First-principles data

Calculations on PoO₂ (space group Fm3̄m) with DFT-HSE06 yield a calculated E_gap of 2.6 eV.
With DFT-r2SCAN, we obtain for NpO₃F (space group Immm) a calculated E_gap of 1.3 eV.
With DFT-HSE06, we obtain for wurtzite GeSi (space group P63mc) a calculated E_gap of 1.0 eV. Experimentally, Si0.5Ge0.5 (alloy, amorphous) has an optical gap of 1.45 eV (film, hydrogenated a-Si,Ge:H, about 50 at.% Ge, glow discharge, Tauc plot).
With DFT-HSE06, we obtain for Tl₂ZnF₄ (space group I4/mmm) a calculated E_gap of 4.8 eV.
With PBE0, we obtain for Li2GeO3 (space group C2/m) a calculated E_gap of 7.2 eV. Experimentally, Li2GeO3 (Cmc21) has an optical gap of 6.0 eV.
With DFT-HSE06, we obtain for K₂PdF₆ (space group P3̄m1) a calculated E_gap of 4.4 eV.
With DFT-r2SCAN, we obtain for Na₂ZrS₃ (space group C2/m) a calculated E_gap of 2.2 eV.
Calculations on Ac₂(AsO₃)(AsO₄) (space group Pm) with GW (G₀W₀@r2SCAN) yield a calculated E_gap of 5.6 eV.